Simulation summary

orthorhombic BaIr2In5 (#71), (1 0 0) surface plane, 4.3 Å thin film | CHGNet 0.3.0 (machine-learned potential) | surface formation energy 0.4 J/m2
trigonal Co2AgCu2 (#156), Zn_Co (site 4 of 4), dopant: Zn, 8.33% | DFT-r2SCAN | density of states within about 0.4 eV of the Fermi energy 0.529 states/eV per atom | spin polarization near the Fermi level -46.72 % | total spin magnetic moment of the cell 19.64 Bohr magnetons | maximum atom-resolved spin moment 1.880 Bohr magnetons
kotulskite (PdTe) (P63/mmc), Br substituting for Te, 1 in 16 | DFT-PBEsol | substitutional energy 0.3 eV
orthorhombic HgS (#62) | rev-vdW-DF2 | cell volume per atom 25 Å^3/atom [experiment: HgS (F-43m): volume = 25.05 Å³/atom (diffraction)]
In2PSb (I-42d), (110) surface, 8.8 Å film | PET-OMat-S (machine-learned potential) | surface formation energy 0.4 J/m2
orthorhombic VWMoGe6 (#42), (1 0 0) surface plane, 9.3 Å thin film | DFT-r2SCAN | nearest-neighbor distance averaged over all atoms 2.599 angstrom | film thickness measured between the outermost atomic centers 7.214 angstrom | smallest interatomic separation 2.549 angstrom
HfN (P63/mmc) | SCAN+rVV10 | density of states within about 0.4 eV of the Fermi energy 0.234 states/eV per atom
tetragonal Ni4Cu (#87), (1 1 0) surface plane, 3.9 Å thin film | vdW-DF-cx | density of states within about 0.2 eV of the Fermi energy 1.950 states/eV per atom | spin polarization near the Fermi level -78.31 % | maximum atom-resolved spin moment 0.736 Bohr magnetons
triclinic Te2O3F2 (#2), P_O (site 3 of 3), sublattice concentration 1/12 | r²SCAN+D4 | total spin magnetic moment of the cell 1 Bohr magnetons | maximum atom-resolved spin moment 0.555 Bohr magnetons
orthorhombic Cd3ZnSe4 (#25), Al_Zn, sublattice concentration 1/4 | DFT-HSE06 | theoretical widest gap in the density of states around EF 1.512 eV | theoretical highest occupied to lowest unoccupied eigenvalue gap 0.000 eV
FePt2Au (P4/mmm), (110) surface, 3.9 Å film | v2-sregTM | work function Φ 5.3 eV
Ti4Ru2NiPtBi4 (I-4) | MACE-MPA-0 (machine-learned potential) | cell volume per atom 20 Å^3/atom